{"compound": "cubic NaClO3", "method": "r²SCAN", "electronic contribution to the dielectric constant": 2.32, "min. optical phonon freq. [cm-1]": 70, "maximum zone-center phonon frequency with LO-TO splitting [cm-1]": 1037, "Na vibrational wavenumber (in phase with its own images) [cm-1]": 175, "measured": "electronic permittivity = 2.26 (square of refractive index, labelled sodium D line)"}
{"compound": "LiPt2Zn", "space_group": "P-6m2", "method": "r²SCAN", "cell volume per atom [Å³/atom]": 14}
{"compound": "Na2BeSi2O6", "space_group": "I-42m", "method": "r²SCAN", "cell volume per atom [Å³/atom]": 15, "measured": "Na2BeSi2O6 (Fddd): volume = 11.59 Å³/atom (diffraction)"}
{"compound": "ZrFeP", "space_group": "Pnma", "method": "r²SCAN", "majority-minus-minority spin polarisation of the current [%]": 0.0, "minimum directional plasma frequency [eV]": 1.78, "maximum plasma frequency over all directions [eV]": 2.06, "product of bulk resistivity and electron mean free path [10⁻¹⁶ Ω m²]": 31.9, "resistivity–mean free path product along the most favorable axis [10⁻¹⁶ Ω m²]": 29.4, "resistivity–mean free path product along the least favorable axis [10⁻¹⁶ Ω m²]": 37.5}
{"compound": "Cs2SCl6", "space_group": "Fm-3m", "method": "time-dependent LDA", "TDDFT principal electron energy-loss peak position [eV]": 23.2}
{"compound": "Mg3Ir2H6", "space_group": "P-3m1", "method": "r²SCAN", "density [g cm⁻³]": 7.57, "cohesive energy Ec [eV atom⁻¹]": 3.52}
{"compound": "ZrOsSb", "space_group": "F-43m", "method": "PBEsol, fully quasi-harmonic", "mean linear thermal expansion coefficient at 300 K (full QHA, PBEsol) [ppm/°C]": 7.8}
{"compound": "Mg3B2", "space_group": "P63/mmc", "system": "wavelength: 830, thickness: 10", "method": "r²SCAN", "minimum plasma energy over polarizations [eV]": 4.68, "first plasmon energy [eV]": 5.30, "photon-energy span of the optically clear window above the lowest-lying plasmon mode [eV]": 0.00}